SevenNet-l3i5 (machine-learned potential) predicts that PbCoRh<sub>2</sub> (space group I4/mmm, #139) has a C<sub>44</sub> of 58.98 GPa, a ν<sub>VRH</sub> of 0.380, a longitudinal wave velocity of the polycrystalline aggregate of 4.147 km s⁻¹, an isotropic aggregate V<sub>S</sub> of 1.828 km s⁻¹ and a Debye characteristic temperature from elastic data of 245.3 K.

r2SCAN+D3(BJ) gives C<sub>6</sub>H<sub>4</sub>F<sub>8</sub>N<sub>2</sub>O<sub>6</sub> (space group P-1, #2) a cell volume per atom of 10.5 Å³ per atom. When it is measured, the volume is 11.69 Å³/atom (293 K, diffraction).

GGA-PBEsol predicts that FeRuHfGe (space group F-43m, #216) (remark: doubtful: two programs disagree under PBEsol) has a n at 589 nm of 4.354 and a k (193 nm) of 2.285.

r²SCAN predicts that SnCa<sub>2</sub>Ba (space group Cmcm, #63) has a density of electronic states g(E) within roughly 0.2 eV on either side of the Fermi level of 0.352 states/eV per atom.

RS-DDH predicts that ZnK₂Rb₂P₂ (space group #166) (+3.6% uniaxial deformation along [1-100], cell otherwise fixed) has a calculated band gap of 1.80 eV.

HSE06+D3(BJ) predicts that C<sub>8</sub>H<sub>8</sub>BrNO<sub>2</sub> (space group P2<sub>1</sub>, #4) has an average electron effective mass of 3.92 m_e.

HSE06+D3(BJ) gives C<sub>7</sub>H<sub>3</sub>ClN<sub>2</sub>O<sub>2</sub> (space group P-1, #2) (at p = 6 GPa) a calculated minimum direct energy gap of 3.454 eV.

GLLB-SC predicts that zinc-blende MgSe ([001], [110] shear strain component = +1.12%) has a calculated minimum direct energy gap of 4.930 eV. In experiments on unstrained MgSe (zinc blende, F-43m), the band gap is 4.05 eV (300 K).

HSE predicts that Hf<sub>3</sub>Ba<sub>4</sub>O<sub>10</sub> (space group I4/mmm, #139) has a calculated minimum direct energy gap of 5.320 eV.

HSE06+D3 gives TiCl<sub>2</sub> (space group Fmm2, #42) (+1% equibiaxial strain in (010)) a cell volume per atom of 19.5 Å³ per atom.

r²SCAN predicts that inverse perovskite SnSr<sub>3</sub>O ((001) biaxial strain, ε<sub>∥</sub> = -3%, ε<sub>⊥</sub> = 0) has a strain energy E<sub>s</sub> of 20.61 meV/atom and a mean in-plane normal stress in the tension-positive convention of -4.277 GPa.

r2SCAN+D3(BJ) predicts that C2H10N2Se5 (space group P21212) has a formation energy from the elements of -0.06 eV atom⁻¹.

r²SCAN predicts that Cu<sub>3</sub>CS<sub>4</sub> (space group I-42m, #121) (remark: doubtful: the average over energy may be far from the value at the Fermi level itself, and can even change the other way) has a density of electronic states g(E) within roughly 0.2 eV on either side of the Fermi level of 0.627 states/eV per atom.

r²SCAN gives YLuAsSb (space group R3m, #160) a theoretical density of 7.283 g/cm3, a nearest-neighbor distance averaged over all atoms of 2.927 Å, a cell length a of 4.188 Å, a c-axis length of 20.74 Å and an average distance from the Lu site to its 6 nearest neighbors of 2.949 Å.

OFR2 gives Pb<sub>2</sub>Ir (space group Fm-3m, #225) (with the lattice vectors of IrSn<sub>2</sub>) a density of electronic states g(E) within roughly 0.2 eV on either side of the Fermi level of 0.359 states/eV per atom and an average band velocity magnitude at E<sub>F</sub> of 8.452 10⁵ m/s.

HSE predicts that LaYGeN2O2 (space group P3m1) has a calculated minimum direct energy gap of 2.768 eV and a hole eff. mass (directional harmonic avg.) of 2.056 m_e.

HSE gives Pd<sub>8</sub>SbP<sub>2</sub> (space group C2/m, #12) (+0.75% equibiaxial strain in (100)) a calculated band gap of 0.00 eV.

LDA predicts that Mn<sub>3</sub>As (space group Pm-3n, #223) has a density of electronic states g(E) within roughly 0.2 eV on either side of the Fermi level of 1.525 states/eV per atom, a spin polarisation in the vicinity of the Fermi level of 43.45 % and a maximum site-projected spin moment of 0.945 μ_B.

WC predicts that Sc<sub>3</sub>GeN (space group Pm-3m, #221) (remark: doubtful: it includes the strain energy of another functional's geometry) has a formation energy from the elements of -1.28 eV atom⁻¹.

PBEsol+DMFT gives Zr2TiPt4Si4 (space group Immm) a largest long-lived d-shell local moment in the paramagnetic state of 0.219 μ_B, a maximum short-time (τ = 0) d-shell moment of 1.628 μ_B and an effective mass enhancement of 1.107.

AM05 predicts that Ca8Te3SeCl8 (space group C2/m) has a calculated band gap of 1.76 eV.

LDA (VWN) gives BiGd<sub>2</sub>O<sub>2</sub> (space group I4/mmm, #139) (+2% equibiaxial strain in (001)) a calculated band gap of 0.00 eV.

LDA predicts that IrAgCu2 (space group P2/m) has a softest optical mode frequency at q = 0 (negative if unstable) of 71.41 1/cm.

BEEF-vdW predicts that CoNi2Pd (space group P4/mmm) (+2% biaxial strain in the (001) plane) has a density of electronic states g(E) within roughly 0.2 eV on either side of the Fermi level of 1.254 states/eV per atom, an average band velocity magnitude at E<sub>F</sub> of 2.732 10⁵ m/s, a spin polarisation in the vicinity of the Fermi level of -71.38 %, a maximum site-projected spin moment of 1.854 μ_B, a magneto-crystalline anisotropy energy per atom (positive values indicate an easy axis) of -0.031 meV/atom and a magnetocrystalline anisotropy energy density (positive for an easy axis) of -0.399 MJ/m³.

r2SCAN+rVV10 predicts that Mn<sub>2</sub>CrI<sub>6</sub> (space group C2/m, #12) has a cell length a of 7.250 Å, a unit-cell parameter b of 4.053 Å, a c-axis length of 20.54 Å, a theoretical density of 5.084 g/cm3, a nearest-neighbor distance averaged over all atoms of 2.852 Å and a conventional unit cell angle β of 91.93 deg.

LDA gives AlCoMg<sub>2</sub> (space group P6<sub>3</sub>/mmc, #194) (remark: doubtful: it includes the strain energy of another functional's geometry) a formation energy from the elements of -0.10 eV atom⁻¹.

GGA-PBEsol gives CdCoMnSi (space group P4mm, #99) (+1.2% equibiaxial strain in (100)) a cell volume per atom of 13.1 Å³ per atom.

LDA predicts that C<sub>5</sub>H<sub>9</sub>I<sub>4</sub>Hg<sub>2</sub>NO<sub>2</sub> (space group P1, #1) (remark: doubtful) has a hole eff. mass (directional harmonic avg.) of 1.908 m_e.

GGA-PBEsol predicts that Pb<sub>2</sub>HgSTeSe (space group Cm) has a softest optical mode frequency at q = 0 (negative if unstable) of -50.46 1/cm.

GGA-PBEsol predicts that Ag2HfSSe2 (space group C2/m) has a calculated band gap of 0.61 eV.

r²SCAN predicts that SrTaF7 (space group P21/m) has a cell length a of 4.869 Å, a unit-cell parameter b of 7.217 Å, a c-axis length of 6.721 Å, a theoretical density of 5.663 g/cm3, a nearest-neighbor distance averaged over all atoms of 2.018 Å and a conventional unit cell angle β of 94.23 deg. Measurements on it find a = 4.875, b = 7.196, c = 6.722 Å (cell quoted from ICSD 417254, on the paper's own axes).

r²SCAN gives Rb<sub>2</sub>GeClBr<sub>5</sub> (space group I4mm, #107) a cell volume per atom of 31.9 Å³ per atom.